Calculated properties

ScYSi2O7 (C2), on the lattice of ScInSi2O7; PBE; ⟨dNN⟩ 1.727 angstrom; ⟨dNN⟩ (Y site, 6-fold coordination) 2.266 angstrom
Zr2TaSi3C6 (P3m1); r²SCAN (remark: doubtful: it includes the strain energy of another functional's geometry); ΔEf -0.2 eV/atom
rock-salt YSe (Fm-3m), -2.4% biaxial strain in the (001) plane; r2SCAN+SOC; V/N 23 Å^3/atom [experiment: unstrained YSe (Fm-3m): volume = 23.76 Å³/atom (diffraction)]
ordered Ge0.5Si0.5O2 (Cmmm), +2% biaxial strain in the (100) plane, other dimensions held; HSE06@PBE; computed VBM–CBM gap 4.4 eV
La2PtSi6 (Amm2), -2.4% biaxial strain in the (001) plane, other dimensions held; PBE; density of states N(E) averaged over approximately EF ± 0.2 eV 0.340 states/eV per atom
Cd3SeTe2 (Imm2); Stillinger-Weber (force field); V/N 32 Å^3/atom
wurtzite GaN (P63mc), +2.4% biaxial strain in the (11-20) plane, other dimensions held; PBE; ⟨dNN⟩ 1.992 angstrom; shortest Ga–X distance (X in the first shell) 1.992 angstrom; distance from Ga to its farthest first-shell neighbor 2.017 angstrom
zinc tungstate (ZnWO4) (P2/c), +1.5% uniaxial strain along [100]; PBEsol; distance from Zn to its farthest first-shell neighbor 2.200 angstrom; mean ε_trans -0.479 %
ordered Ga0.5Al0.5P (P-4m2), +0.8% uniaxial strain along [100]; GFN1-xTB (tight binding); V/N 22 Å^3/atom
ordered Sn0.5Ge0.5O2 (I-4m2), +2.4% uniaxial strain along [001], other dimensions held; HSE06@PBE; computed VBM–CBM gap 2.4 eV
wurtzite Si0.5Ge0.5 (P63mc); PET-MAD-S 1.6 (machine-learned potential) (remark: without LO-TO splitting); ω_max(Γ) 414 1/cm [experiment: Si0.5Ge0.5 (diamond-type random alloy, Fd-3m): highest zone-centre phonon = 490 cm⁻¹ (film, 300 K, Raman scattering)]
SnMg14Sb (Amm2); PBEsol; cell parameter a 10.08 angstrom; unit cell dimension b 6.800 angstrom; lattice parameter c 10.62 angstrom; mass density 2.648 g/cm3; ⟨dNN⟩ 3.113 angstrom; shortest Sn–X distance (X in the first shell) 3.126 angstrom